DFT results

In₅RuLa (P4/mmm) / MS1 / density of states within about 0.2 eV of the Fermi level 0.403 states/eV per atom
alpha-Ti, -1.2% (101̄0) biaxial strain / PET-MAD-S 1.6 (machine-learned potential) / energy relative to the unstrained cell 1.619 meV/atom / mean in-plane stress, positive in tension -1.166 GPa
Ag₂Cs₃I (P4/mmm) / r²SCAN / volume 46 Å³ per atom
AuMg₂N (R3m) / optB88-vdW / density of states within about 0.2 eV of the Fermi level 0.130 states/eV per atom
Ti₃N (Cmmm), in the Ti₃O lattice / HSE06 (remark: without LO-TO splitting) / top optical phonon 735 cm⁻¹
BiAl₂Sc₂Sb (I4mm) / PBEsol / energy of formation -0.5 eV per atom
PtBa₄ (Pm3̄m) / WC / density of states within about 0.2 eV of the Fermi level 0.765 states/eV per atom
Na4BaP2 (R-3m) / r²SCAN / static permittivity 19
SnTi₂N (R3̄m) / PBEsol / volume 14 Å³ per atom
CaYSe2 (P4/mmm) / r²SCAN / density of states within about 0.2 eV of the Fermi level 0.307 states/eV per atom / mean Fermi velocity 7.744 10⁵ m/s / Drude plasma energy (mean over directions) 4.667 eV / Drude plasma energy (in the basal plane) 4.763 eV / Drude plasma energy (along c) 4.470 eV / resistivity times mean free path, ρλ (mean over directions) 18.75 10⁻¹⁶ Ω m²
NbTi3C2N2 (I4/mmm) / r²SCAN+D3(BJ) / volume 10 Å³ per atom
MnSb2O6 (P-31m) / r²SCAN+SOC / net moment 0.6 μB per atom [measured: saturation moment per atom = 0.5444 μB (powder, in a saturating field, 2.4 K, pulsed-field magnetisation up to 25 T)]
AlReSi (P4/nmm) / AM05 (remark: doubtful: it includes the strain energy of another functional's geometry) / energy of formation -0.6 eV per atom
CoSbS (Pca2₁) / r²SCAN / volume 17 Å³ per atom [measured: CoSbS (Pmn21): volume = 17.15 Å³/atom (diffraction)]
Ni6Au3ZnCu2 (C2/m) / r²SCAN (remark: doubtful) / volume 13 Å³ per atom
ordered CdS₀.₅Se₀.₂₅Te₀.₂₅ (I4̄2m) / TASK / hole mass (harmonic mean over directions) 0.376 m_e
ordered Al₀.₂₅In₀.₇₅P₀.₂₅As₀.₇₅ (Cm) / r²SCAN / density of states within about 0.4 eV of the Fermi level 0.436 states/eV per atom / highest zone-centre vibration of the computed cell 238.6 cm⁻¹ / energy of mixing from In4PAs3 and Al4PAs3 in the C2/m structure 16.78 meV/atom
AlGaVTi (Pmmm) / HSE06 / volume 15 Å³ per atom
TlBi₂O₄F (C2/m) / HSE06 / calculated smallest direct gap 2.716 eV
Cu₂ThSr₂S₅ (C2/m) / PBEsol / volume 21 Å³ per atom
Ba₆Se₃TeS₂ (C2/m), -3% (001) biaxial strain / r²SCAN+D4 / calculated smallest direct gap 2.031 eV
CdZnHfSc (P4mm) / r²SCAN / calculated band gap 0.0 eV
WNb (Pm3̄m) / rMS-RPBEl / density of states within about 0.2 eV of the Fermi level 0.614 states/eV per atom / mean Fermi velocity 7.950 10⁵ m/s / energy relative to the Cmmm structure 4.48 meV/atom
SnBr₂ (C2/m), at 8 GPa / r²SCAN+rVV10 / lowest optical phonon at the zone centre (negative if imaginary) 42.96 cm⁻¹
PbSnCd₂Ge₂P₂As₂ (P1), +0.8% (100) biaxial strain / r²SCAN / density of states within about 0.2 eV of the Fermi level 0.067 states/eV per atom / energy relative to the unstrained cell 0.952 meV/atom / mean in-plane stress, positive in tension 0.753 GPa
NiGe (P2₁3) / r²SCAN (remark: without LO-TO splitting) / top optical phonon 246 cm⁻¹
Hf2Zr8CuAu (I4/mmm) / PBEsol / volume 21 Å³ per atom
Mg₂BaSeS₂ (Immm), ε_[001] = -3%, uniaxial / HSE06 / calculated band gap 2.7 eV
Al₃Pd₂La (P6/mmm) / HSE06 (remark: doubtful: it includes the strain energy of another functional's geometry) / energy of formation -1.0 eV per atom
WCo2 (Cmcm) / HSE06 / density of states within about 0.2 eV of the Fermi level 0.677 states/eV per atom
ordered V₂In₀.₅Al₀.₅C (P6̄m2) / HSE06 / energy of formation -0.5 eV per atom
ordered KNa₀.₅Li₀.₅S₀.₅Se₀.₅ (Pmm2), +1% (100) biaxial strain / r²SCAN (remark: without LO-TO splitting) / top optical phonon 299 cm⁻¹